| compound | space group | case | functional | remark | result | experimental value |
|---|---|---|---|---|---|---|
| monoclinic barium bismuth oxide | C2/m | - | PET-OMat-S (machine-learned potential) | - | average volume per atom 17 Å3/atom | volume = 16.35 Å³/atom (diffraction) |
| arsenious sulfide (As2S3) | C2/m | - | HSE06@PBE | - | computed band gap E_g 1.4 eV | As2S3 (monoclinic, P21/c): band gap = 2.6 eV |
| 3C-SiC | F-43m | - | r2SCAN+D3(BJ) | - | average volume per atom 10 Å3/atom | volume = 10.35 Å³/atom (diffraction) |
| Cu2BrI | R3m | - | PBEsol | - | electron band mass 0.14 mₑ | - |
| anatase TiO2 | I41/amd | at 6 GPa | rSCAN | - | average volume per atom 11 Å3/atom | TiO2 (I41/amd) at ambient pressure: volume = 11.36 Å³/atom (diffraction) |
| TiNbN2 | P2/m | - | r2SCAN | - | DOS within ~0.4 eV of E_F 0.422 states/eV per atom | - |
| rock-salt NaCl | Fm-3m | - | PBEsol | without LO-TO splitting | ω_max(Γ) 169 cm⁻¹ | NaCl (Fm-3m): highest zone-centre phonon = 164 cm⁻¹ (film, far-infrared transmission) |
| indium gallium nitride InGaN2 | P3m1 | - | GFN1-xTB (tight binding) | - | average volume per atom 15 Å3/atom | - |
| Li3AsO4 | I4/mmm | - | PBE | - | direction-averaged hole mass m_h (harmonic mean) 1.528 mₑ | - |
| copper gallium aluminum oxide Cu2GaAlO4 | C2/m | - | MS2 | doubtful | direction-averaged hole mass m_h (harmonic mean) 1.728 mₑ | - |
| indium aluminum phosphide In3Al2P5 | R3m | - | GFN1-xTB (tight binding) | - | arithmetic mean of the Voigt and Reuss shear moduli 28.11 GPa; Young's modulus (Voigt–Reuss–Hill average) 74.10 GPa; C11 109.6 GPa; C12 50.02 GPa; C13 43.25 GPa; C33 118.3 GPa | - |
| orthorhombic barium lead oxide | - | +0.5% uniaxial deformation along [100] | PBEsol | - | frequency of the lowest Γ-point optical mode (negative values denote imaginary frequencies) 54.78 cm⁻¹ | - |
| magnesium zinc tin oxide MgZnSnO4 | Imma | - | LDA | doubtful | direction-averaged hole mass m_h (harmonic mean) 2.208 mₑ | - |
| NbW | Cmmm | - | WC | - | ΔE_f -0.1 eV per atom | - |
| GaBO2S | Ima2 | +1.2% shear strain between [010] and [001] | PBEsol | - | strain energy 0.099 meV atom⁻¹; τ_shear 0.208 GPa | - |
| GeBi2SeTe3 | - | sheet | HSE06@PBE | doubtful: the step to a band edge, which was taken from another method's bands, may not hold here | ionization potential 4.6 eV | - |
| HfZrO4 | P21/c | - | PBEsol | - | crystallographic density D_x 7.336 g/cm^3; ⟨d_NN⟩ 2.085 Å; lattice constant a 5.816 Å; b-axis lattice constant 4.838 Å; c-axis lattice parameter 5.815 Å; conventional unit cell angle β 112.6 ° | - |
| GaAlN2 | R3m | on the lattice of InAlN2 | GW (G₀W₀@PBEsol) | - | computed band gap E_g 2.4 eV | - |
| scandium gallium aluminum nitride ScGaAl4N6 | Cm | - | PBEsol | doubtful | direction-averaged hole mass m_h (harmonic mean) 1.087 mₑ | - |
| Sc4O3S3 | P2/m | - | HSE06 | - | computed smallest direct gap 1.005 eV | - |
| hafnium titanium nitride HfTi3N4 | Pm-3m | - | MACE-MPA-0 (machine-learned potential) | - | average volume per atom 10 Å3/atom | - |
| sodium silver chloride NaAgCl2 | R-3m | - | PBE+D3(BJ) | - | average volume per atom 22 Å3/atom | - |
| yttrium indium nitride Y2InN3 | P-3m1 | - | PW91 | - | computed band gap E_g 1.3 eV | - |
| Fe-Pt-Ni compound FePtNi2 | R-3m | - | EAM (force field) | - | arithmetic mean of the Voigt and Reuss shear moduli 51.86 GPa; Young's modulus (Voigt–Reuss–Hill average) 140.6 GPa; C11 257.1 GPa; C12 132.9 GPa; C13 102.8 GPa; C33 268.9 GPa | - |
| Si3C | R3m | - | PBE+D3(BJ) | - | DOS within ~0.2 eV of E_F 0.196 states/eV per atom; Fermi velocity averaged over the Fermi surface 7.513 10⁵ m/s | - |
| δ-tungsten mononitride | P-6m2 | - | r2SCAN | - | DOS within ~0.2 eV of E_F 0.491 states/eV per atom; Fermi velocity averaged over the Fermi surface 7.368 10⁵ m/s; E − E_WZ -21.24 meV atom⁻¹ | - |
| SrBiO2Br | Cmcm | - | PBE | - | computed band gap E_g 3.2 eV | - |
| Ir-Rh-Ni-Al compound IrRhNiAl3 | P4mm | - | PBEsol | - | DOS within ~0.2 eV of E_F 0.422 states/eV per atom; direction-averaged Drude plasma frequency 4.787 eV; intraband plasma frequency ω_p (E ∥ ab) 4.898 eV; orientation-averaged ρλ product 12.55 10⁻¹⁶ Ω m²; (ρλ)_ab 13.77 10⁻¹⁶ Ω m²; ρ_0 × λ (∥ c) 10.65 10⁻¹⁶ Ω m² | - |
| Li2SrGeS4 | I-42m | (001) in-plane biaxial strain of +0.8% | LDA | - | static dielectric constant κ 10 | - |
| indium gallium nitride InGa3N4 | Amm2 | - | PBE | - | crystallographic density D_x 6.161 g/cm^3; ⟨d_NN⟩ 1.991 Å; lattice constant a 3.300 Å; b-axis lattice constant 6.618 Å; c-axis lattice parameter 9.378 Å; mean distance d_avg of the 4 nearest atoms from the N site 2.028 Å | - |
| tin(IV) oxide (SnO2) | P3221 | - | PBE | - | average volume per atom 18 Å3/atom | SnO2 (P42/mnm): volume = 11.92 Å³/atom (diffraction) |
| cubic aluminum monophosphide | - | +1.2% uniaxial deformation along [110] | r2SCAN | without LO-TO splitting | ω_max(Γ) 438 cm⁻¹ | unstrained AlP (zincblende, F-43m): zone-centre TO phonon = 54.5 meV |